Simulation summary

DFT-r2SCAN predicts that Y2Fe2B2CN (P4mm) has a maximum integrated spin magnetization within an atomic sphere of 2.18 μ_B.
DFT-r2SCAN gives Sr2PdPtZn (Imm2) a ρλ along the worst axis of 22.3 ×10⁻¹⁶ Ω m².
DFT-HSE06 predicts that LuMnO3 (Pnma) has a theoretical direct band gap of 1.96 eV. Experiment gives LuMnO3 (P63cm) a smallest direct gap of 1.5 eV (film, direct Tauc plot).
r²SCAN+rVV10 predicts that La6P2Te3Se (C2/m) has a DOS(E_F) of 0.39 per eV per atom.
DFT-r2SCAN predicts that YPtAu2 (Cmcm) has a C_abs/V of a small sphere in water (400–700 nm) of 17 μm²/μm³ and a C_abs/V of a small sphere in water (700–1350 nm) of 5.2 μm²/μm³.
r²SCAN+rVV10 predicts that BAsO3 (P-1) has a bulk-to-shear modulus ratio of 1.50, a longitudinal speed of sound of 3.75 km/s, a S-wave velocity V_S of 2.22 km/s, a Debye sound velocity v_D of 2.46 km/s, a Θ_D of 317 K and a κ_min of 0.85 W m-1 K-1.
DFT-r2SCAN gives Zr3Co5B2 (P4/mbm) a total magnetic moment per atom of 0.27 μB per atom.
DFT-r2SCAN gives Y4Au2In5 (P2/m) a C_abs/V of a small sphere in water (400–700 nm) of 18 μm²/μm³ and a C_abs/V of a small sphere in water (700–1350 nm) of 5.9 μm²/μm³.
r²SCAN+rVV10 predicts that RbK2Au3Sb2 (R-3m) has a theoretical direct band gap of 1.18 eV and a theoretical band gap including spin-orbit coupling of 0.87 eV.
DFT-r2SCAN gives YbCoIn5 (P4/mmm) a ρλ along the worst axis of 28.0 ×10⁻¹⁶ Ω m².
r²SCAN+rVV10 shifted to the HSE06 gap predicts that Rb3Ce2InSe6 (C2/m) has a n(589 nm, E ⊥ ab) of 2.13, a n_a(589 nm) of 2.27 and a refractive index along the b axis at 589 nm of 2.27.
DFT-r2SCAN gives TaNiRuIr (Pmmm) a reflectance at 450 nm of 65 %, a reflectance at 550 nm of 60 %, a reflectance at 633 nm of 59 % and a reflectance at 650 nm of 59 %.
DFT-r2SCAN gives Cu6GeTaS8 (P63mc) a ρλ along the worst axis of 62.6 ×10⁻¹⁶ Ω m².
r²SCAN+rVV10 predicts that C20H16CoN6O10 (P-1) has a convex hull distance ΔE_hull of 165 meV atom⁻¹, a cohesive energy of the solid of 5.23 eV/atom and a ρ_calc of 1.90 g/cm³.
r²SCAN+rVV10 predicts that La2HgS4 (C2/m) has an electron band mass of 1.10 mₑ.
DFT-r2SCAN gives La4Ir3Ga16 (P4/mmm) a heat of formation of -0.67 eV/atom.
DFT-r2SCAN predicts that Ca4AuN2 (Cmcm) has a nearest-neighbour Ca–N distance of 2.40 angstrom and a nearest-neighbour Ca–Au distance of 2.99 angstrom.
DFT-r2SCAN predicts that MgTiTa (P4/nmm) has a width of the hyperbolic region of 0.00 eV and an absorptive part ε_2 of the interband dielectric function averaged from 800 to 2500 nm of 48.
r²SCAN+U+rVV10 shifted to the HSE06 gap predicts that beta-Ni(OH)2 has an ordinary index n_o at 589 nm (E ⊥ c) of 1.78 and a refractive index n_c at 589 nm of 1.77. As measured, it has a refractive index of 1.759 (theophrastite, at 589 nm, in the basal plane, approximate) and a refractive index of 1.76 (theophrastite, at 589 nm, along c, approximate).
r²SCAN+rVV10 shifted to the HSE06 gap predicts that SnGeOF2 (C2/m) has a n(0) of 1.99, an optical permittivity ε_opt of 3.97, a refractive index n (λ = 589 nm) of 2.07, a birefringence Δn at long wavelengths of 0.140, a birefringence value (Δn) at λ = 589 nm of 0.176 and an Abbe number V_d of 16.
DFT-r2SCAN gives Mo2Mn4Ga3C3 (C2/c) an average volume per atom of 12.3 Å3/atom.
DFT-r2SCAN predicts that MgZrPd6 (P4/mmm) (remark: metallic, and in good metals electrons carry most of the heat) has a bulk-to-shear modulus ratio of 2.76, a longitudinal speed of sound of 4.89 km/s, a S-wave velocity V_S of 2.42 km/s, a Debye sound velocity v_D of 2.71 km/s, a Θ_D of 323 K and a κ_min of 0.87 W m-1 K-1.
r²SCAN+rVV10 predicts that In2Ta3Te6 (R32) (remark: metallic, and in good metals electrons carry most of the heat) has a bulk-to-shear modulus ratio of 1.47, a longitudinal speed of sound of 3.15 km/s, a S-wave velocity V_S of 1.88 km/s, a Debye sound velocity v_D of 2.09 km/s, a Θ_D of 204 K and a κ_min of 0.42 W m-1 K-1.
DFT-r2SCAN gives Ba2Rh2In (Immm) a ρλ along the worst axis of 40.6 ×10⁻¹⁶ Ω m².
DFT-r2SCAN gives BiPd6O8 (Fm-3m) a stiffness coefficient c11 of 202 GPa, a stiffness coefficient c12 of 131 GPa and a stiffness coefficient c44 of 45.0 GPa.
r²SCAN+rVV10 gives BiInSe3 (Cmc21) a valence band DOS mass of 1.5 mₑ, an effective valence band density of states (300 K) of 4.5e+19 cm^-3 and an energy separation ΔE to the next valence band of 0.00 eV.
r²SCAN+rVV10 shifted to the HSE06 gap predicts that TlIn5S6 (P21/m) has a theoretical absorption onset energy minus bandgap of 0.41 eV, a direct-transition absorption onset at α = 10 × 10⁴ cm⁻¹ of 2.86 eV, a direct-transition absorption coefficient α(589 nm) of 1.9 per μm and a photovoltaic efficiency limit of a 0.5 μm film from direct optical transitions of 20.2 %.
DFT-r2SCAN gives YScPt4In2 (P-6m2) a ρλ along the worst axis of 18.7 ×10⁻¹⁶ Ω m².
r²SCAN+rVV10 gives Li2MgSnBr6 (R3) a basal-plane hole effective mass of 2.6 mₑ and a m_h* along c of 14 mₑ.
DFT-r2SCAN predicts that CuP4I (P21) has a convex hull distance ΔE_hull of 11 meV atom⁻¹, a cohesive energy of the solid of 3.24 eV/atom, a ρ_calc of 3.70 g/cm³ and a formation enthalpy with spin-orbit coupling of -0.123 eV/atom.
r²SCAN+U predicts that BaAcMnO4 (I4mm) has a width of the hyperbolic region of 0.25 eV and an absorptive part ε_2 of the interband dielectric function averaged from 800 to 2500 nm of 3.5.
DFT-r2SCAN gives YFe2Co9 (P4/mbm) a heat of formation of -0.07 eV/atom.